Calculated properties

| Compound | Space group | Case | Method | Remark | Result | measured |
|---|---|---|---|---|---|---|
| trigonal ZnMg2O3 | No. 164 | +1.6% strain applied along the [0001] axis | DFT-r2SCAN | - | lattice parameter a 2.982 Å; unit-cell parameter c 7.423 Å; ρ 4.705 g/cm³; average nearest-neighbor distance 2.111 Å; d_min(O–first shell) 2.102 Å; longest O bond length in the first coordination shell 2.143 Å | - |
| orthorhombic CuInO | No. 67 | - | DFT-PBEsol | - | lattice parameter a 5.920 Å; lattice constant b 8.451 Å; unit-cell parameter c 4.106 Å; ρ 6.285 g/cm³; average nearest-neighbor distance 1.988 Å | - |
| orthorhombic HgMg3STe3 | No. 25 | +0.5% strain applied along the [100] axis | DFT-PBEsol | - | lattice parameter a 4.474 Å; lattice constant b 8.959 Å; unit-cell parameter c 6.162 Å; ρ 4.628 g/cm³; average nearest-neighbor distance 2.629 Å; d_min(S–first shell) 2.445 Å | - |
| trigonal Al3In3N5P | No. 156 | +0.75% equibiaxial strain in (0001) | DFT-r2SCAN | - | lattice parameter a 3.466 Å; unit-cell parameter c 16.81 Å; ρ 4.998 g/cm³; average nearest-neighbor distance 2.007 Å; d_min(N–first shell) 1.859 Å; longest N bond length in the first coordination shell 2.195 Å | - |
| rhombohedral Ta3HfO8 | No. 148 | pressurized to 1.5 GPa | DFT-PBEsol | - | lattice parameter a 7.270 Å; unit-cell parameter c 8.440 Å; ρ 10.95 g/cm³; average nearest-neighbor distance 2.035 Å; d_min(Ta–first shell) 2.014 Å; longest Ta bond length in the first coordination shell 2.099 Å | - |
| rhombohedral Sb | R-3m | - | DFT-PBEsol | - | lattice parameter a 4.311 Å; unit-cell parameter c 11.02 Å; ρ 6.840 g/cm³; average nearest-neighbor distance 2.922 Å | a = 4.307, c = 11.273 Å (rhombohedral, hexagonal axes), density = 6.7 g/cm³ (antimony, A7 (arsenic type)) |
| tetragonal Al2In3P5 | No. 119 | +1% equibiaxial strain in (001) | DFT-PBEsol | - | lattice parameter a 4.079 Å; unit-cell parameter c 28.23 Å; ρ 3.911 g/cm³; average nearest-neighbor distance 2.466 Å; d_min(P–first shell) 2.400 Å; longest P bond length in the first coordination shell 2.540 Å | - |
| rhombohedral TiZrHf2O8 | No. 160 | - | DFT-PBEsol | - | lattice parameter a 3.535 Å; unit-cell parameter c 34.16 Å; ρ 8.409 g/cm³; average nearest-neighbor distance 2.122 Å | - |
| Pb2HfZrO6 | P4/mmm | - | DFT (LDA) | - | lattice parameter a 4.095 Å; unit-cell parameter c 8.193 Å; ρ 9.426 g/cm³; average nearest-neighbor distance 2.212 Å | - |
| rhombohedral Sn2Au3Co3 | No. 166 | - | DFT-r2SCAN | - | lattice parameter a 4.209 Å; unit-cell parameter c 26.40 Å; ρ 12.36 g/cm³; average nearest-neighbor distance 2.623 Å | - |
| monoclinic WTi2Si2Ge4 | No. 5 | - | DFT-r2SCAN | - | lattice parameter a 4.826 Å; lattice constant b 8.373 Å; unit-cell parameter c 6.624 Å; ρ 7.770 g/cm³; average nearest-neighbor distance 2.592 Å; angle between the a and c axes of the conventional cell 90.17 deg | - |
| Sc3GaAl2N6 | Amm2 | +2.4% biaxial strain in the (100) plane | DFT-r2SCAN | - | lattice parameter a 4.357 Å; lattice constant b 3.547 Å; unit-cell parameter c 18.99 Å; ρ 3.876 g/cm³; average nearest-neighbor distance 2.017 Å; d_min(Sc–first shell) 2.094 Å | - |
| monoclinic Ge4S2SeTe | No. 6 | +1% equibiaxial strain in (001) | rev-vdW-DF2 | doubtful | lattice parameter a 4.523 Å; longest Te bond length in the first coordination shell 3.398 Å | - |
| monoclinic MoWS4 | No. 6 | -1% equibiaxial strain in (001) | PBE+D3(BJ) | - | lattice parameter a 5.411 Å; lattice constant b 3.124 Å; unit-cell parameter c 6.305 Å; ρ 6.635 g/cm³; average nearest-neighbor distance 2.396 Å; d_min(S–first shell) 2.393 Å | - |
| SnCs2I6 double perovskite | - | - | DFT-PBE | - | lattice parameter a 12.04 Å; ρ 4.358 g/cm³; average nearest-neighbor distance 3.210 Å; d_min(I–first shell) 2.911 Å; longest I bond length in the first coordination shell 2.911 Å | a = 11.653 Å (powder, diffraction) |
| orthorhombic LuLaO3 | No. 62 | -1.5% strain applied along the [010] axis | DFT-PBE | - | lattice parameter a 6.032 Å; lattice constant b 8.273 Å; unit-cell parameter c 5.848 Å; ρ 8.236 g/cm³; average nearest-neighbor distance 2.237 Å; d_min(Lu–first shell) 2.202 Å | - |
| orthorhombic TiHfSr2O6 | No. 38 | - | DFT-PBE | - | lattice parameter a 7.997 Å; lattice constant b 5.776 Å; unit-cell parameter c 5.845 Å; ρ 6.122 g/cm³; average nearest-neighbor distance 2.078 Å; d_min(Sr–first shell) 2.639 Å | - |
| rhombohedral Ni3Se2 | - | -1.5% equibiaxial strain in (0001) | DFT-PBEsol | - | lattice parameter a 5.853 Å; unit-cell parameter c 7.204 Å; ρ 7.785 g/cm³; average nearest-neighbor distance 2.308 Å; d_min(Se–first shell) 2.308 Å; longest Se bond length in the first coordination shell 2.365 Å | unstrained Ni3Se2 (R32): a = 6.028, c = 7.249 Å (single crystal, single-crystal X-ray diffraction); unstrained Ni3Se2 (rhombohedral, R32): density = 7.2 g/cm³ (pycnometer) |
| MnZn3 | P4/mmm | +1.6% biaxial strain in the (001) plane | DFT-PBEsol | - | lattice parameter a 3.858 Å; unit-cell parameter c 3.539 Å; ρ 7.916 g/cm³; average nearest-neighbor distance 2.618 Å; d_min(Mn–first shell) 2.618 Å; longest Mn bond length in the first coordination shell 2.728 Å | - |
| MoRuN | I-4m2 | at 8 GPa | DFT-r2SCAN | - | lattice parameter a 4.117 Å; unit-cell parameter c 8.078 Å; ρ 10.24 g/cm³; average nearest-neighbor distance 2.052 Å; d_min(Ru–first shell) 2.063 Å; longest Ru bond length in the first coordination shell 2.157 Å | - |
| rhombohedral Mo3W | No. 166 | -1.2% strain applied along the [1-100] axis | DFT-PBE | - | lattice parameter a 8.886 Å; unit-cell parameter c 2.759 Å; ρ 12.37 g/cm³; average nearest-neighbor distance 2.715 Å; d_min(W–first shell) 2.715 Å; longest W bond length in the first coordination shell 2.759 Å | - |
| monoclinic NbTaO2S2 | No. 8 | +1.6% equibiaxial strain in (100) | PBE+D3(BJ) | - | lattice parameter a 11.26 Å; lattice constant b 3.217 Å; unit-cell parameter c 5.381 Å; ρ 6.306 g/cm³; average nearest-neighbor distance 2.199 Å; d_min(Ta–first shell) 2.041 Å | - |
| orthorhombic Pd8Ge3Si | No. 25 | - | DFT-r2SCAN | - | lattice parameter a 4.372 Å; lattice constant b 5.669 Å; unit-cell parameter c 7.168 Å; ρ 10.26 g/cm³; average nearest-neighbor distance 2.502 Å; d_min(Pd–first shell) 2.392 Å | - |
| wurtzite CdO | No. 186 | +2% equibiaxial strain in (11-20) | DFT-PBEsol | - | lattice parameter a 3.668 Å; unit-cell parameter c 5.801 Å; ρ 6.471 g/cm³; average nearest-neighbor distance 2.198 Å; d_min(Cd–first shell) 2.198 Å; longest Cd bond length in the first coordination shell 2.218 Å | unstrained CdO (Fm-3m): density = 8 g/cm³ |